Calculated properties

intermetallic WMo₈ in I4/mmm, neutral vacant Mo site (Va_{Mo}) (next to 8 Mo), supercell size: 27 atoms
functional: BEEF-vdW
remark: doubtful
N(E) within ~0.4 eV of E_F: 0.693 states/eV per atom

iron germanide (FeGe₂) in I4/mcm
functional: r2SCAN+rVV10
N(E) within ~0.4 eV of E_F: 0.403 states/eV per atom
spin polarisation near the Fermi level: -5.56 %
largest single-site spin moment (m_max): 1.844 Bohr magnetons
lab value: ordered moment = 1.2 μB (tetragonal Al2Cu type, for Fe)

Cu₃SbSe₄ in P4̄3m, neutral vacant Cu site (Va_{Cu}), supercell size: 32 atoms
functional: r2SCAN+rVV10
N(E) within ~0.4 eV of E_F: 0.456 states/eV per atom

intermetallic WFe₂Al in P4/mmm, Ga atom occupying an Al lattice site (Ga_{Al}), 1 of 8 replaced
functional: DFT-PBEsol
N(E) within ~0.4 eV of E_F: 0.889 states/eV per atom
spin polarisation near the Fermi level: 33.48 %
total spin moment per cell: 6.659 Bohr magnetons
largest single-site spin moment (m_max): 0.439 Bohr magnetons

Zr₆CN in P3̄1c, P atom occupying a N lattice site (P_{N}), 1 of 4 replaced
functional: DFT (LDA)
N(E) within ~0.4 eV of E_F: 0.920 states/eV per atom

MoReS3Se in Cm, neutral S-on-Re antisite (next to 6 S), 24-atom cell
functional: HISS
N(E) within ~0.4 eV of E_F: 0.201 states/eV per atom

intermetallic WMoIrRh in Pmmm, Au atom occupying a Rh lattice site (Au_{Rh}), 1 of 8 replaced
functional: WC
N(E) within ~0.4 eV of E_F: 0.582 states/eV per atom

PtPbAsO₆ in P312, neutral Cu interstitial (Cuᵢ), supercell size: 27 atoms
functional: DFT (r2SCAN)
N(E) within ~0.4 eV of E_F: 0.268 states/eV per atom
spin polarisation near the Fermi level: -27.06 %
total spin moment per cell: 0.969 Bohr magnetons
largest single-site spin moment (m_max): 0.452 Bohr magnetons